HfGe2NbO8 (space group C222)
functional: MACE-MPA-0 (machine-learned potential)
remark: without LO-TO splitting
highest zone-center phonon frequency: 744 cm⁻¹

GaBAsSb (space group R3m)
functional: PBE
remark: without LO-TO splitting
highest zone-center phonon frequency: 591 cm⁻¹

NiPd2Zn (space group P4/mmm)
functional: revPBE
remark: without LO-TO splitting
highest zone-center phonon frequency: 219 cm⁻¹

BaIn2Si2 (space group P4mm)
functional: PBEsol
remark: without LO-TO splitting
highest zone-center phonon frequency: 294 cm⁻¹

L12 Ni3Pd
functional: MACE-MPA-0 (machine-learned potential)
remark: without LO-TO splitting
highest zone-center phonon frequency: 241 cm⁻¹

Pd2ThSi2 (space group I4/mmm), (001) in-plane biaxial strain of +2.4%
functional: SevenNet-l3i5 (machine-learned potential)
remark: without LO-TO splitting
highest zone-center phonon frequency: 413 cm⁻¹

hexagonal perovskite cesium magnesium trichloride, (0001) in-plane biaxial strain of +1%
functional: PBE
remark: without LO-TO splitting
highest zone-center phonon frequency: 361 cm⁻¹

AgCoO2 (space group R-3m), -0.75% uniaxial strain along [0001]
functional: PBEsol
remark: without LO-TO splitting
highest zone-center phonon frequency: 635 cm⁻¹

2H-aluminum nitride
functional: vdW-DF-C09
remark: without LO-TO splitting
highest zone-center phonon frequency: 708 cm⁻¹
measured: AlN (F-43m): highest zone-centre phonon = 646 cm⁻¹ (film, infrared spectroscopic ellipsometry)

1T-hafnium diselenide (space group P-3m1)
functional: LDA
remark: without LO-TO splitting
highest zone-center phonon frequency: 221 cm⁻¹

Sn3Au (space group I4/mmm)
functional: MACE-MPA-0 (machine-learned potential)
remark: without LO-TO splitting
highest zone-center phonon frequency: 107 cm⁻¹

rutile germania, -0.75% [110] uniaxial strain
functional: rigid-ion Morse (force field)
remark: without LO-TO splitting
highest zone-center phonon frequency: 982 cm⁻¹
measured: unstrained GeO2 (rutile, P42/mnm): highest zone-centre phonon = 870 cm⁻¹ (B2g Raman)

α-germanium monotelluride (space group R3m), (11-20) plane strained biaxially by +1.6%, remaining dimensions unchanged
functional: LDA
remark: without LO-TO splitting
highest zone-center phonon frequency: 143 cm⁻¹
measured: unstrained GeTe (rhombohedral, R3m): highest zone-centre phonon = 122 cm⁻¹ (A1 mode, Raman)

Cd3PAs (space group Cmme)
functional: PET-MAD-S 1.6 (machine-learned potential)
remark: without LO-TO splitting
highest zone-center phonon frequency: 260 cm⁻¹

GaTlSSe (space group P3m1)
functional: MACE-MPA-0+D3(BJ) (machine-learned potential)
remark: without LO-TO splitting
highest zone-center phonon frequency: 287 cm⁻¹

tin monoselenide (SnSe), atomically thin sheet, biaxial in-plane strain ε = +1%
functional: PET-OMat-S (machine-learned potential)
remark: without LO-TO splitting
highest zone-center phonon frequency: 196 cm⁻¹

HgZnTe2 (space group R3m), (0001) in-plane biaxial strain of -1%
functional: LDA
remark: without LO-TO splitting
highest zone-center phonon frequency: 183 cm⁻¹

disodium oxide (Na2O) (space group Pn-3m)
functional: r²SCAN
remark: without LO-TO splitting
highest zone-center phonon frequency: 441 cm⁻¹

Ge2SnTiO6 (space group Amm2)
functional: PBE
remark: without LO-TO splitting
highest zone-center phonon frequency: 713 cm⁻¹

B1 hafnium mononitride
functional: PBE
remark: without LO-TO splitting
highest zone-center phonon frequency: 487 cm⁻¹

AlGaAsSb (space group Pmm2)
functional: PET-MAD-S 1.6 (machine-learned potential)
remark: without LO-TO splitting
highest zone-center phonon frequency: 346 cm⁻¹

LiBr, sheet, +3.2% biaxial strain in its plane
functional: PBE+D4
remark: without LO-TO splitting
highest zone-center phonon frequency: 322 cm⁻¹

CdTeMoO6 (space group P-42_1m)
functional: PBE+D3(BJ)
remark: without LO-TO splitting
highest zone-center phonon frequency: 930 cm⁻¹

B2 AgSc
functional: optB88-vdW
remark: without LO-TO splitting
highest zone-center phonon frequency: 153 cm⁻¹

anti-Ruddlesden-Popper Ca4Sb2O, (001) plane strained biaxially by -3%, remaining dimensions unchanged
functional: PBE+D4
remark: without LO-TO splitting
highest zone-center phonon frequency: 423 cm⁻¹

SiGe3 (space group P-4m2), (001) in-plane biaxial strain of +2.4%
functional: PBEsol
remark: without LO-TO splitting
highest zone-center phonon frequency: 380 cm⁻¹

CuIn2 (space group Fm-3m), on the lattice of AuIn2
functional: r²SCAN
remark: without LO-TO splitting
highest zone-center phonon frequency: 110 cm⁻¹

Fe2SSe (space group P-6m2)
functional: PBE
remark: without LO-TO splitting
highest zone-center phonon frequency: 314 cm⁻¹

NaSb (space group P4/mmm), same cell size and shape as NaBi
functional: PBE+D3
remark: without LO-TO splitting
highest zone-center phonon frequency: 151 cm⁻¹

GaAl3O6 (space group Cm), (010) in-plane biaxial strain of +1.5%
functional: PBE
remark: without LO-TO splitting
highest zone-center phonon frequency: 753 cm⁻¹

BiGaAu2Gd2 (space group P-6m2)
functional: PET-OMat-S (machine-learned potential)
remark: without LO-TO splitting
highest zone-center phonon frequency: 156 cm⁻¹

Ti2NBr (space group P-6m2), (0001) in-plane biaxial strain of +1%
functional: PBEsol
remark: without LO-TO splitting
highest zone-center phonon frequency: 429 cm⁻¹